In8N7As in Cm, #8 was studied in PET-MAD-S 1.6 (machine-learned potential), where its mean atomic volume equals 17 A^3/atom. V3InN4 in Pm-3m, #221 was studied in PBEsol (remark: not the ground state), where its mean atomic volume equals 10 A^3/atom. Within PBEsol, Ga2Al2PSb3 in R3m, #160 is found to have a mean atomic volume of 27 A^3/atom. Within PBE, Rb2PtSi2 in P-3m1, #164 is found to have a mean atomic volume of 42 A^3/atom. Within rVV10, ZnGeSe2 in P4mm, #99 is found to have a mean atomic volume of 25 A^3/atom. NbMoN2 in P3m1, #156 was studied in MACE-MPA-0 (machine-learned potential), where its mean atomic volume equals 13 A^3/atom. Within LDA, In5GaN6 in Cm, #8 (ε_[001] = -0.8%, uniaxial) is found to have a mean atomic volume of 14 A^3/atom. Ag2SiTeO6 in R3, #146 ((0001) in-plane biaxial strain of +3.6%) was studied in MACE-MPA-0 (machine-learned potential), where its mean atomic volume equals 13 A^3/atom. Within MACE-MPA-0 (machine-learned potential), Zn4Ga2O7 in P63/mmc, #194 (ε_[11-20] = -0.75%, uniaxial) is found to have a mean atomic volume of 12 A^3/atom. Ge2InTaO6 in P4/mmm, #123 was studied in PBE, where its mean atomic volume equals 14 A^3/atom. Ga3InO6 in Cm, #8 (pressure: 4 GPa) was studied in GFN1-xTB (tight binding), where its mean atomic volume equals 12 A^3/atom. Within PBEsol, ZnIn2SnO6 in P-6m2, #187 (pressure: 4.5 GPa) is found to have a mean atomic volume of 12 A^3/atom. Within PBE, MgSnP2 in P3m1, #156 is found to have a mean atomic volume of 26 A^3/atom. Within PET-OMat-S (machine-learned potential), RuCoSi4 in R-3m is found to have a mean atomic volume of 14 A^3/atom. indium digermanate in Fd-3m, #227 (pressure: 4.5 GPa) was studied in RPBE, where its mean atomic volume equals 11 A^3/atom. Experiment gives In2Ge2O7 (C2/m) at ambient pressure a volume of 12.73 Å³/atom (300 K, diffraction). TiVSi in R3m, #160 was studied in r²SCAN, where its mean atomic volume equals 16 A^3/atom. Within PBEsol, GdGa3O6 in Cm, #8 is found to have a mean atomic volume of 12 A^3/atom. YScTa2O8 in P2, #3 was studied in PBEsol, where its mean atomic volume equals 12 A^3/atom. Within revTPSS, SnGe in P63mc, #186 is found to have a mean atomic volume of 29 A^3/atom. AgNiAsCl in R3m (+1.6% biaxial strain in the (0001) plane) was studied in PET-OMat-S (machine-learned potential), where its mean atomic volume equals 19 A^3/atom. Within PET-OMat-S (machine-learned potential), In2GaAlN4 in Cm, #8 (ε_[100] = -2%, uniaxial) is found to have a mean atomic volume of 13 A^3/atom. Within SevenNet-l3i5+D3(BJ) (machine-learned potential), Al2PSb in R3m, #160 is found to have a mean atomic volume of 24 A^3/atom. Within SevenNet-0 (machine-learned potential), Sc3TiN4 in Pm-3m, #221 (ε_[111] = +1%, uniaxial) is found to have a mean atomic volume of 11 A^3/atom. wurtzite aluminium nitride in P63mc, #186 was studied in PBE, where its mean atomic volume equals 11 A^3/atom. As measured, it has a volume of 10.43 Å³/atom (diffraction).